Relaxed structures from a DFT study of interstitial W in PbS (Fm-3m)

They can include metastable forms and reference structures, such as a clean host or a free molecule. Learned potentials proposed many of the starting structures, and made any amorphous part.

A periodic cell (Pb27S27W), relaxed in r2SCAN+rVV10 with forces of up to 0.12 eV/Å left:
55
Lattice="8.9129 0 -8.9129 0 8.9129 -8.9129 8.9129 8.9129 0" pbc="T T T"
Pb 14.594 14.612 -17.616
Pb 9.21 9.006 -17.547
Pb 11.934 14.847 -14.867
Pb 11.916 8.923 -14.821
S 11.901 11.837 -14.837
Pb 8.95 11.869 -14.848
Pb 5.97 8.898 -14.698
S 9.034 8.889 -14.697
S 14.932 14.894 -14.735
Pb 14.43 9.002 -12.172
S 9.083 5.699 -12.048
Pb 9.031 14.735 -12.005
Pb 5.972 5.981 -11.862
S 11.579 8.893 -11.86
S 5.703 9.033 -11.912
S 8.913 11.678 -11.899
Pb 11.873 11.885 -11.888
S 14.889 11.915 -11.923
S 12.063 14.833 -11.903
Pb 8.799 8.831 -11.8
S 8.721 15.031 -9.176
S 8.995 3.035 -8.959
Pb 6.044 8.932 -8.956
Pb 11.818 8.908 -8.953
S 6.086 11.8 -9.004
Pb 5.95 3.216 -8.921
Pb 2.956 6.001 -8.911
Pb 8.893 5.986 -8.935
S 11.703 5.992 -8.946
S 3.23 8.981 -8.934
Pb 3 11.906 -8.911
Pb 8.95 11.933 -8.921
S 11.973 11.939 -8.947
S 5.815 6.008 -8.825
S 14.869 9.273 -8.753
S 9.07 9.052 -8.745
S 8.973 5.917 -6.111
S 6.166 8.96 -6.111
Pb 3.037 2.957 -5.971
S 5.989 3.005 -5.98
S 12.034 8.839 -5.965
Pb 6 11.904 -5.952
S 8.937 11.885 -5.962
Pb 0.059 5.894 -5.932
S 3.029 5.906 -5.95
Pb 5.999 5.995 -5.891
Pb 8.961 8.898 -5.899
S 2.989 2.97 -2.967
Pb 5.967 3.022 -2.978
Pb 2.963 5.9 -3
Pb 11.824 8.906 -2.955
Pb 8.909 11.774 -2.962
S 6.188 6.049 -2.882
S 8.664 8.611 -2.8
W 6.971 7.821 -1.14

A periodic cell (Pb27S27W), relaxed in r2SCAN+rVV10 with forces of up to 0.11 eV/Å left:
55
Lattice="8.9129 0 -8.9129 0 8.9129 -8.9129 8.9129 8.9129 0" pbc="T T T"
Pb 8.893 8.903 -17.772
Pb 11.864 11.886 -17.783
S 12.004 11.848 -14.956
S 8.951 8.932 -14.876
Pb 11.936 14.854 -14.896
S 14.899 14.878 -14.856
Pb 5.931 8.91 -14.839
Pb 14.829 11.887 -14.824
Pb 8.921 11.888 -14.732
S 9.04 5.812 -11.995
S 11.916 8.941 -11.9
Pb 14.799 8.898 -11.851
S 5.966 8.958 -11.88
Pb 11.752 11.896 -11.883
S 14.47 12.044 -11.922
Pb 8.955 14.71 -11.914
Pb 14.848 14.836 -11.888
S 11.979 14.9 -11.907
Pb 11.883 17.739 -11.899
Pb 8.858 8.919 -11.827
S 8.694 11.673 -11.673
Pb 17.153 11.112 -11.245
S 11.905 11.912 -9.007
S 8.934 14.929 -9.011
S 5.967 5.891 -8.914
Pb 8.932 5.911 -8.899
Pb 3.016 5.964 -8.939
S 11.912 5.969 -8.949
S 14.822 8.838 -8.871
S 2.947 8.911 -8.922
Pb 5.955 8.938 -8.905
S 8.918 8.942 -8.916
Pb 11.876 8.912 -8.891
S 5.934 11.847 -8.874
Pb 8.908 11.878 -8.891
Pb 14.806 11.855 -8.86
Pb 5.941 14.835 -8.899
S 8.983 3.104 -8.546
Pb 0.045 6.057 -6.092
Pb 3.034 3.025 -5.997
S 3.026 5.957 -5.981
Pb 5.985 5.963 -5.979
S 8.949 5.982 -6.027
Pb 3.026 8.932 -5.988
S 11.914 8.867 -5.956
S 6.054 2.994 -5.942
Pb 8.944 8.819 -5.928
S 5.971 8.907 -5.904
S 8.943 11.841 -5.834
W 0.839 3.745 -3.834
S 9.098 8.476 -3.118
S 2.823 2.938 -2.991
Pb 5.914 2.964 -2.964
S 6.054 6.023 -2.963
Pb 3.134 6.067 -3.007

A periodic cell (Pb27S27W, charge +1, atomic moments summing to 2.4 μB), relaxed in r2SCAN+rVV10 with forces of up to 0.11 eV/Å left:
55
Lattice="8.9129 0 -8.9129 0 8.9129 -8.9129 8.9129 8.9129 0" pbc="T T T"
Pb 8.915 11.822 -14.891
Pb 14.849 17.737 -14.866
S 8.944 8.898 -14.848
S 12.109 12.013 -14.829
S 14.7 14.59 -14.713
W 13.082 13.608 -13.15
S 14.805 12.049 -12.113
S 9.052 5.936 -11.899
Pb 8.89 8.879 -11.904
S 11.905 8.938 -11.875
S 5.961 9.029 -11.922
S 8.886 11.868 -11.873
Pb 17.801 11.891 -11.901
S 11.879 15.087 -11.851
Pb 6.196 6.157 -11.573
Pb 11.626 11.624 -11.641
S 11.968 5.936 -9.061
S 5.956 11.842 -9.045
S 8.931 2.986 -8.92
Pb 2.975 5.929 -8.866
Pb 8.92 5.935 -8.899
S 2.994 8.917 -8.911
Pb 5.942 8.882 -8.896
S 8.93 8.924 -8.905
Pb 11.895 8.87 -8.905
S 14.875 8.901 -8.934
Pb 14.889 11.825 -8.922
Pb 2.992 11.889 -8.904
Pb 8.897 11.866 -8.899
S 11.887 11.862 -8.907
Pb 5.95 14.819 -8.903
S 8.966 14.855 -8.928
Pb 8.921 17.794 -8.93
S 5.974 5.902 -8.765
Pb 11.519 6.15 -6.224
S 6.062 2.772 -6.062
Pb 6.127 11.687 -6.11
S 2.841 6.016 -5.996
S 5.974 8.743 -5.967
Pb 2.961 8.902 -5.969
Pb 8.881 8.872 -5.955
Pb 2.981 2.982 -5.942
Pb 5.875 5.857 -5.887
S 8.726 5.898 -5.911
S 11.936 9.002 -5.941
S 9.055 11.838 -5.95
Pb 8.889 14.817 -5.947
Pb 2.973 0.112 -2.996
S 2.969 3.04 -2.982
Pb 5.936 2.994 -2.988
Pb 3.007 5.937 -3.011
Pb 8.861 5.933 -2.974
Pb 5.958 8.912 -2.975
S 8.935 8.916 -2.97
S 6.009 6.044 -2.852

A periodic cell (Pb64S64W), relaxed in r2SCAN+rVV10:
129
Lattice="-11.8838 0 11.8838 0 11.8838 11.8838 -11.8838 11.8838 0" pbc="T T T"
Pb -8.909 8.903 0.222
S -5.936 5.929 2.899
S -2.963 2.96 2.976
Pb -8.911 5.923 3.011
Pb -2.964 5.929 2.97
Pb -11.92 8.921 3.007
S -8.888 8.897 3.033
Pb -5.931 8.906 3.009
Pb -14.865 11.875 2.989
S -11.892 11.889 2.984
Pb -8.923 11.917 2.997
Pb -11.882 14.863 2.993
S -5.947 2.903 5.948
Pb -8.913 2.994 5.941
S -2.908 5.938 5.94
Pb -3.016 8.91 5.937
Pb -14.85 14.842 5.943
Pb -5.954 5.937 5.956
Pb -11.889 5.956 5.974
S -8.867 5.965 5.976
S -5.989 8.847 5.982
Pb -14.875 8.892 5.991
S -11.965 8.903 5.986
Pb -8.916 8.904 5.976
S -14.85 11.874 5.961
Pb -11.9 11.893 5.958
S -8.904 11.93 5.961
Pb -5.963 11.878 5.963
S -11.893 14.857 5.97
Pb -8.894 14.874 5.993
Pb -11.876 17.861 6.001
S -8.795 8.739 8.801
Pb -8.899 0.171 8.906
S -8.896 2.979 8.907
Pb -5.94 2.988 8.915
S -11.964 5.95 8.93
Pb -8.912 5.943 8.909
Pb -3.015 5.927 8.915
Pb -14.875 5.973 8.902
S -5.987 5.96 8.866
S -14.548 8.864 8.894
Pb -11.81 8.893 8.927
Pb -5.977 8.905 8.911
S -3.03 8.904 8.913
Pb -0.227 8.906 8.916
Pb -8.905 11.787 8.912
Pb -14.832 11.883 8.924
S -11.929 11.922 8.924
S -5.952 11.93 8.914
Pb -2.992 11.918 8.93
S -17.88 11.974 8.911
S -8.845 14.52 8.86
S -14.809 14.821 8.913
Pb -11.888 14.825 8.93
Pb -5.991 14.874 8.893
S -12.027 17.892 8.932
Pb -17.568 9.098 9.107
Pb -9.16 17.544 9.15
Pb -8.919 8.891 11.813
S -11.899 2.975 11.91
Pb -11.906 5.938 11.914
S -14.869 5.951 11.884
Pb -5.97 5.953 11.887
Pb -14.837 8.909 11.9
S -11.923 8.911 11.946
Pb -3 8.921 11.921
S -20.793 11.908 11.927
Pb -17.855 11.912 11.922
S -14.854 11.885 11.898
Pb -11.9 11.888 11.909
S -8.914 11.918 11.938
Pb -5.951 11.895 11.904
S -2.975 11.888 11.901
S -17.834 14.847 11.896
Pb -14.858 14.847 11.891
Pb -8.921 14.823 11.892
Pb -20.817 14.858 11.924
S -11.896 14.85 11.909
S -5.961 14.863 11.892
Pb -2.99 14.865 11.886
S -14.866 17.826 11.892
Pb -11.936 17.85 11.943
Pb -5.995 17.861 11.872
Pb -11.883 23.756 11.89
S -8.922 5.945 11.954
S -17.881 8.908 11.992
S -5.957 8.909 11.953
S -8.921 17.887 12.014
S -11.922 20.79 11.951
S -8.859 8.851 14.556
S -14.814 8.907 14.84
Pb -11.896 8.91 14.846
Pb -8.916 11.882 14.84
S -20.785 14.84 14.84
Pb -17.833 14.836 14.841
S -8.904 14.815 14.817
Pb -5.939 14.838 14.848
S -17.82 17.819 14.761
Pb -14.839 17.829 14.846
S -11.879 5.95 14.876
Pb -5.986 8.887 14.873
S -17.827 11.883 14.85
Pb -14.853 11.887 14.858
S -11.893 11.886 14.863
S -5.954 11.871 14.861
S -14.844 14.848 14.854
Pb -11.888 14.846 14.862
S -11.885 17.826 14.873
Pb -20.776 17.854 14.877
S -14.833 20.785 14.862
Pb -9.139 9.111 17.56
Pb -17.754 17.745 17.748
S -14.841 11.884 17.834
S -17.828 14.757 17.827
Pb -14.842 14.841 17.837
S -11.894 14.846 17.844
S -14.764 17.825 17.826
S -12.021 8.905 17.909
Pb -11.926 11.917 17.861
S -8.898 11.981 17.889
Pb -17.864 23.743 17.867
S -20.616 17.994 18.02
S -18.04 20.618 18.014
W -19.825 19.761 19.8
S -18.041 17.996 20.6
S -11.919 11.913 20.802
S -14.828 14.847 20.799
Pb -11.922 14.861 20.822
S -21.078 20.986 21.08

A periodic cell (Pb64S64W, charge +4, atomic moments summing to 1.6 μB), relaxed in r2SCAN+rVV10:
129
Lattice="-11.8838 0 11.8838 0 11.8838 11.8838 -11.8838 11.8838 0" pbc="T T T"
Pb -5.949 5.947 0.06
Pb -8.925 8.921 0.062
S -5.948 5.946 2.926
S -8.929 8.926 2.934
S -2.984 2.976 2.969
Pb -0.015 2.975 2.967
Pb -8.933 5.941 3.012
Pb -2.971 5.926 2.958
Pb -5.949 8.928 2.998
S -11.896 11.89 2.968
Pb -5.959 0.057 5.943
S -5.955 2.914 5.941
Pb -8.931 3.016 5.932
Pb -2.97 2.962 5.916
Pb -11.86 5.942 5.929
Pb -5.942 5.94 5.928
S -2.938 5.944 5.933
Pb -0.074 5.946 5.934
Pb -14.813 8.918 5.942
S -11.959 8.919 5.939
Pb -8.928 8.934 5.927
Pb -3.012 8.927 5.934
S -14.877 11.877 5.947
Pb -11.915 11.902 5.916
S -8.926 11.929 5.934
Pb -5.95 11.86 5.934
Pb -8.925 14.799 5.938
S -11.884 14.872 5.946
S -8.88 5.984 5.953
S -5.996 8.877 5.984
Pb -8.919 0.082 8.903
S -8.927 2.96 8.914
Pb -5.945 3.018 8.916
S -11.916 5.945 8.915
Pb -8.93 5.939 8.917
Pb -3.026 5.941 8.918
Pb -14.79 5.953 8.907
S -5.967 5.986 8.868
S -14.78 8.944 8.93
Pb -11.858 8.928 8.916
S -8.887 8.909 8.877
Pb -5.941 8.933 8.915
S -2.945 8.925 8.917
Pb -0.075 8.922 8.91
Pb -8.93 11.845 8.915
S -11.877 11.877 8.904
S -5.948 11.93 8.913
S -17.813 11.975 8.926
Pb -14.797 11.957 8.912
Pb -11.966 14.789 8.912
S -8.951 14.818 8.938
Pb -5.952 14.8 8.911
S -14.88 14.879 8.907
S -11.94 17.806 8.937
Pb -17.523 9.23 9.2
Pb -9.241 17.514 9.228
Pb -5.944 5.942 11.845
Pb -8.93 8.928 11.844
S -11.895 2.978 11.881
Pb -8.945 2.965 11.894
Pb -11.907 5.928 11.894
S -8.928 5.946 11.903
S -14.884 5.954 11.861
Pb -14.804 8.921 11.949
S -11.884 8.912 11.872
S -5.951 8.92 11.948
Pb -2.971 8.942 11.897
S -20.802 11.874 11.861
S -14.865 11.891 11.883
Pb -11.91 11.901 11.894
S -8.918 11.877 11.864
Pb -5.931 11.902 11.9
S -2.982 11.891 11.882
Pb -0.012 11.89 11.881
Pb -17.836 11.951 11.949
Pb -14.858 14.848 11.896
S -17.845 14.871 11.874
S -11.898 14.859 11.884
S -5.959 14.874 11.871
Pb -2.982 14.859 11.883
S -14.88 17.838 11.863
S -8.951 17.807 11.927
S -11.881 20.798 11.869
S -17.822 8.933 11.962
Pb -8.927 14.791 11.952
Pb -11.964 17.83 11.951
Pb -8.922 5.954 14.777
Pb -11.963 8.92 14.791
S -8.943 8.944 14.771
Pb -5.956 8.919 14.801
Pb -20.83 11.902 14.838
Pb -14.857 11.903 14.841
Pb -8.926 11.957 14.784
Pb -17.837 14.798 14.791
Pb -11.912 14.848 14.843
Pb -5.931 14.846 14.84
S -17.814 17.816 14.762
Pb -14.8 17.831 14.787
Pb -11.911 20.824 14.84
S -11.875 5.954 14.871
S -14.879 8.912 14.867
S -17.845 11.88 14.863
S -11.897 11.891 14.85
S -5.961 11.878 14.865
Pb -2.983 11.891 14.852
S -20.804 14.88 14.87
S -14.867 14.86 14.853
S -8.921 14.879 14.867
S -11.877 17.837 14.867
S -14.879 20.795 14.867
Pb -9.213 9.229 17.511
Pb -17.526 17.545 17.514
S -11.974 8.932 17.81
S -14.877 11.878 17.83
Pb -11.964 11.95 17.822
S -8.94 11.973 17.799
S -17.826 14.782 17.812
Pb -14.805 14.797 17.823
S -11.887 14.869 17.831
S -14.774 17.815 17.8
S -20.675 17.956 17.925
S -18.031 20.608 18.02
W -19.405 19.255 19.39
S -17.939 17.96 20.662
S -20.69 20.711 20.68
Pb -14.852 11.902 20.815
S -11.875 11.873 20.788
Pb -11.908 14.848 20.814
S -14.884 14.881 20.79

A periodic cell (Pb64S64W, charge +2, atomic moments summing to 3 μB), relaxed in r2SCAN+rVV10:
129
Lattice="-11.8838 0 11.8838 0 11.8838 11.8838 -11.8838 11.8838 0" pbc="T T T"
Pb -0.005 0.003 0.004
Pb -8.914 8.925 0.041
S -5.931 5.942 2.897
S -2.964 2.97 2.964
Pb -8.907 5.948 3.015
Pb -11.894 8.93 2.966
S -8.901 8.916 2.966
Pb -5.951 8.908 2.996
S -11.885 11.887 2.975
Pb -8.925 11.892 2.971
S -5.938 2.91 5.938
Pb -8.904 3.007 5.944
Pb -2.959 2.961 5.921
Pb -11.854 5.948 5.941
Pb -5.928 5.945 5.925
S -2.896 5.942 5.932
S -8.841 5.993 5.917
Pb -8.911 8.937 5.933
Pb -3 8.909 5.949
S -14.842 11.884 5.945
Pb -11.894 11.895 5.929
S -11.875 14.86 5.942
Pb -5.956 0.013 5.955
Pb -14.831 8.898 5.954
S -11.951 8.909 5.95
S -5.986 8.872 5.986
S -8.895 11.932 5.955
Pb -5.952 11.867 5.95
S -5.922 5.994 8.844
Pb -8.911 0.09 8.914
Pb -11.896 2.976 8.925
S -8.911 3.041 8.912
Pb -5.944 3.006 8.903
S -11.878 5.949 8.91
Pb -3.016 5.947 8.908
Pb -14.838 5.955 8.891
Pb -8.918 5.954 8.917
S -14.738 8.911 8.898
Pb -11.859 8.913 8.909
Pb -5.935 8.938 8.912
S -2.957 8.919 8.906
Pb -0.038 8.925 8.917
S -8.866 8.969 8.869
Pb -8.908 11.839 8.909
Pb -14.818 11.923 8.906
S -11.887 11.884 8.913
S -5.952 11.938 8.9
Pb -2.971 11.894 8.925
S -17.837 11.987 8.901
Pb -11.957 14.793 8.912
S -14.861 14.861 8.904
S -8.932 14.899 8.932
S -11.89 17.808 8.935
Pb -17.576 9.158 9.166
Pb -9.187 17.56 9.183
S -11.883 2.98 11.883
Pb -8.926 2.976 11.895
Pb -17.815 5.94 11.874
S -14.863 5.947 11.866
Pb -11.889 5.932 11.888
S -8.909 5.947 11.868
Pb -5.942 5.948 11.853
Pb -14.812 8.912 11.931
S -11.893 8.913 11.898
Pb -8.908 8.912 11.858
S -5.947 8.912 11.948
Pb -2.967 8.931 11.895
S -20.8 11.884 11.895
Pb -17.834 11.929 11.932
S -14.857 11.887 11.882
Pb -11.897 11.891 11.896
S -8.912 11.884 11.892
Pb -5.929 11.894 11.893
S -2.975 11.889 11.885
Pb -14.855 14.846 11.891
S -17.832 14.854 11.875
S -11.888 14.858 11.888
S -5.942 14.861 11.873
S -14.858 17.83 11.864
Pb -11.948 17.83 11.947
S -8.933 17.808 11.878
S -11.889 20.805 11.893
S -17.838 8.909 11.983
Pb -8.913 14.793 11.955
S -8.89 8.901 14.738
S -17.798 17.817 14.738
Pb -14.845 5.929 14.844
Pb -8.889 5.952 14.827
S -14.842 8.907 14.847
Pb -11.932 8.911 14.812
Pb -5.955 8.898 14.834
S -17.826 11.882 14.845
Pb -14.85 11.889 14.848
Pb -8.906 11.92 14.819
S -5.945 11.881 14.847
Pb -17.824 14.811 14.806
Pb -5.922 14.845 14.842
S -14.848 14.853 14.849
Pb -14.81 17.831 14.81
S -14.841 20.792 14.847
Pb -11.882 2.971 14.854
S -11.864 5.946 14.866
S -11.882 11.886 14.858
Pb -11.893 14.846 14.853
S -20.787 14.858 14.86
S -8.904 14.856 14.861
S -11.861 17.829 14.859
Pb -14.859 23.762 14.858
Pb -9.194 9.181 17.563
Pb -17.603 17.617 17.61
Pb -11.884 5.941 17.815
S -11.993 8.902 17.846
S -14.84 11.884 17.827
Pb -11.935 11.931 17.834
S -8.893 11.995 17.847
S -17.812 14.766 17.812
Pb -14.805 14.811 17.822
S -11.876 14.85 17.831
Pb -20.78 14.861 17.816
S -14.73 17.819 17.801
S -20.611 17.913 17.835
S -17.992 20.616 17.982
W -19.532 19.429 19.468
S -17.867 17.941 20.615
S -11.89 11.884 20.8
Pb -17.817 14.872 20.782
S -14.861 14.863 20.787
S -20.787 20.92 20.814
Pb -14.856 14.856 23.765

A periodic cell (Pb64S64W), relaxed in r2SCAN+rVV10:
129
Lattice="-11.8838 0 11.8838 0 11.8838 11.8838 -11.8838 11.8838 0" pbc="T T T"
Pb -8.908 8.9 0.217
S -5.944 5.935 2.904
S -2.963 2.962 2.972
Pb -8.917 5.929 3.017
Pb -2.965 5.937 2.971
S -8.9 8.894 3.02
Pb -5.939 8.907 3.013
Pb -14.866 11.88 2.989
S -11.897 11.892 2.981
Pb -8.928 11.918 2.997
Pb -11.885 14.859 2.991
S -5.941 2.889 5.945
Pb -8.91 2.993 5.944
S -2.911 5.934 5.95
Pb -3.02 8.908 5.943
Pb -14.846 14.84 5.947
Pb -5.953 5.936 5.95
Pb -11.888 5.953 5.969
S -8.86 5.963 5.987
Pb -14.879 8.888 5.992
S -11.963 8.905 5.972
Pb -8.917 8.905 5.977
S -5.992 8.851 5.981
S -14.853 11.879 5.961
Pb -11.902 11.897 5.956
S -8.907 11.938 5.962
Pb -5.965 11.877 5.966
S -11.884 14.852 5.966
Pb -8.893 14.869 5.99
Pb -11.878 17.858 5.991
S -8.783 8.758 8.791
Pb -8.904 0.181 8.91
S -8.898 2.981 8.906
Pb -5.942 2.991 8.913
Pb -8.918 5.948 8.92
Pb -3.018 5.929 8.922
Pb -14.879 5.978 8.903
S -11.964 5.952 8.922
S -5.992 5.961 8.856
S -14.544 8.865 8.882
Pb -11.807 8.899 8.916
Pb -5.973 8.905 8.916
S -3.018 8.9 8.922
Pb -0.217 8.9 8.915
Pb -8.903 11.789 8.909
Pb -14.828 11.884 8.923
S -11.924 11.929 8.922
S -5.955 11.937 8.914
Pb -2.993 11.92 8.934
S -17.882 11.988 8.911
S -8.852 14.525 8.864
S -14.817 14.819 8.918
Pb -11.897 14.827 8.926
Pb -5.987 14.869 8.895
S -12.026 17.885 8.916
Pb -17.575 9.109 9.128
Pb -9.158 17.54 9.145
Pb -8.911 8.897 11.812
S -11.899 2.965 11.908
S -14.862 5.948 11.891
Pb -11.905 5.937 11.912
Pb -5.963 5.95 11.886
Pb -14.834 8.91 11.9
S -11.927 8.905 11.948
S -20.793 11.91 11.926
Pb -17.853 11.913 11.927
S -14.852 11.887 11.898
Pb -11.898 11.889 11.906
S -8.913 11.924 11.933
Pb -5.95 11.894 11.904
S -2.972 11.891 11.904
S -17.833 14.844 11.895
Pb -14.856 14.847 11.897
S -11.895 14.847 11.904
Pb -8.92 14.825 11.9
Pb -20.813 14.859 11.931
S -5.957 14.851 11.889
Pb -2.986 14.86 11.888
S -14.852 17.826 11.898
Pb -11.927 17.849 11.932
Pb -5.986 17.857 11.875
Pb -14.876 20.807 11.934
S -11.917 20.788 11.935
Pb -11.882 23.755 11.889
S -8.915 5.948 11.957
S -17.884 8.902 12.012
S -5.955 8.905 11.955
S -8.909 17.883 12.015
S -8.851 8.855 14.548
S -14.817 8.902 14.838
Pb -11.892 8.911 14.845
Pb -8.915 11.881 14.835
S -20.787 14.833 14.848
Pb -17.837 14.833 14.841
S -8.906 14.813 14.826
Pb -5.944 14.839 14.849
S -17.823 17.812 14.758
S -11.884 5.949 14.872
S -17.831 11.882 14.853
Pb -14.853 11.883 14.859
S -11.891 11.888 14.862
S -5.954 11.877 14.861
S -14.849 14.844 14.859
Pb -11.892 14.847 14.861
Pb -14.845 17.828 14.85
S -11.892 17.826 14.86
Pb -20.78 17.86 14.882
Pb -17.87 20.769 14.88
S -14.84 20.786 14.86
Pb -11.93 20.806 14.88
Pb -9.158 9.119 17.569
Pb -17.75 17.731 17.747
S -14.847 11.886 17.839
S -17.823 14.75 17.827
Pb -14.838 14.835 17.84
S -11.892 14.841 17.843
S -14.762 17.816 17.83
S -12.034 8.899 17.907
Pb -11.929 11.917 17.861
S -8.902 11.992 17.892
Pb -17.868 23.739 17.87
S -20.621 18.003 18.026
S -18.048 20.589 18.031
W -19.81 19.759 19.788
S -18.044 18.006 20.609
S -11.919 11.913 20.801
S -14.84 14.839 20.796
Pb -11.928 14.86 20.819
S -21.047 21.018 21.05

A periodic cell (Pb64S64W, charge +6), relaxed in r2SCAN+rVV10:
129
Lattice="-11.8838 0 11.8838 0 11.8838 11.8838 -11.8838 11.8838 0" pbc="T T T"
Pb -2.962 2.97 0.008
Pb -5.929 5.939 0.128
Pb -8.923 8.933 0.122
S -5.935 5.945 2.92
S -8.922 8.929 2.914
Pb -2.966 0.013 2.965
S -2.974 2.981 2.973
Pb -0.009 2.97 2.961
Pb -8.936 5.932 3.008
S -11.885 11.892 2.969
Pb -5.937 0.139 5.936
S -5.94 2.932 5.939
Pb -8.933 3.022 5.92
Pb -11.846 5.933 5.919
Pb -5.941 5.948 5.94
S -2.92 5.946 5.935
Pb -0.129 5.94 5.929
Pb -14.733 8.932 5.931
S -11.941 8.929 5.933
Pb -8.915 8.929 5.938
S -14.874 11.877 5.949
Pb -11.908 11.915 5.91
Pb -5.928 11.856 5.926
S -8.922 11.951 5.933
Pb -8.925 14.744 5.928
Pb -14.835 14.843 5.914
S -11.871 14.881 5.944
S -8.868 6 5.986
S -5.991 8.882 5.989
Pb -8.919 0.138 8.918
S -8.915 2.932 8.914
Pb -5.921 3.022 8.933
Pb -14.728 5.939 8.925
S -11.935 5.946 8.919
Pb -8.915 5.948 8.914
Pb -3.009 5.931 8.935
S -5.987 6 8.868
S -14.757 8.941 8.934
Pb -11.844 8.944 8.929
S -8.865 8.882 8.864
Pb -5.94 8.929 8.915
S -2.915 8.929 8.921
Pb -0.123 8.933 8.922
S -11.864 11.878 8.904
Pb -8.928 11.856 8.927
S -17.805 11.992 8.933
Pb -14.772 11.973 8.918
S -5.934 11.95 8.921
Pb -5.929 14.744 8.925
Pb -11.962 14.787 8.915
S -8.929 14.774 8.929
S -14.869 14.881 8.909
S -11.977 17.817 8.931
Pb -17.449 9.298 9.288
Pb -9.283 17.465 9.283
Pb -5.92 5.932 11.845
Pb -8.93 8.944 11.843
Pb -11.889 0.014 11.888
S -11.881 2.981 11.88
Pb -11.903 5.922 11.903
S -8.92 5.946 11.935
S -14.873 5.956 11.866
S -11.865 8.915 11.864
S -5.934 8.929 11.939
S -20.79 11.877 11.865
S -14.855 11.891 11.883
Pb -11.902 11.913 11.901
S -8.905 11.877 11.863
Pb -5.911 11.914 11.907
S -2.971 11.892 11.884
Pb -20.824 14.843 11.903
Pb -14.834 14.844 11.904
S -17.83 14.881 11.868
S -11.881 14.865 11.88
S -5.945 14.881 11.87
S -14.871 17.841 11.867
Pb -14.832 20.834 11.906
S -11.867 20.8 11.866
S -17.804 8.942 11.98
Pb -14.773 8.926 11.965
Pb -17.82 11.972 11.966
Pb -8.916 14.786 11.961
Pb -11.96 17.83 11.959
S -8.931 17.816 11.976
Pb -8.926 5.939 14.727
Pb -5.932 8.932 14.732
Pb -14.835 5.922 14.834
Pb -11.967 8.926 14.771
S -8.935 8.942 14.756
Pb -20.827 11.915 14.83
Pb -14.837 11.913 14.835
Pb -8.919 11.973 14.771
Pb -17.823 14.787 14.776
Pb -11.905 14.844 14.833
Pb -5.915 14.842 14.834
S -17.807 17.816 14.76
Pb -14.779 17.83 14.778
Pb -11.907 20.834 14.831
S -11.866 5.957 14.872
Pb -17.809 8.944 14.894
S -14.875 8.916 14.873
S -17.834 11.877 14.874
S -11.884 11.891 14.854
S -5.95 11.876 14.873
S -20.794 14.88 14.866
S -14.858 14.865 14.857
S -8.909 14.881 14.868
S -11.868 17.841 14.87
S -14.873 20.8 14.871
Pb -9.29 9.298 17.448
Pb -17.455 17.465 17.455
Pb -14.895 8.944 17.807
S -11.983 8.942 17.803
S -14.875 11.877 17.833
Pb -11.967 11.973 17.819
S -8.934 11.992 17.804
S -17.809 14.773 17.808
Pb -14.777 14.786 17.822
S -11.87 14.881 17.829
S -14.761 17.816 17.806
S -20.605 18.037 18.017
S -18.02 20.621 18.019
W -19.313 19.33 19.312
S -18.017 18.037 20.604
S -20.605 20.623 20.603
Pb -14.831 11.914 20.826
S -11.865 11.877 20.789
Pb -11.904 14.842 20.823
S -14.867 14.88 20.793
